2H-molybdenum diselenide; rev-vdW-DF2; isotropic shear modulus 34.7 GPa; isotropic Young's modulus 84.2 GPa; isotropic Poisson's ratio 0.213; elastic constant C11 177 GPa; elastic constant C12 41.8 GPa; elastic constant C13 11.8 GPa; vs measured: C11 = 191 GPa (single crystal, micro-Brillouin light scattering), C12 = 49 GPa (single crystal, micro-Brillouin light scattering)
BaV$_2$O$_6$·H$_2$O (P2$_1$2$_1$2$_1$, No. 19); r²SCAN, Reuss's bound at 300 K; bulk modulus 31 GPa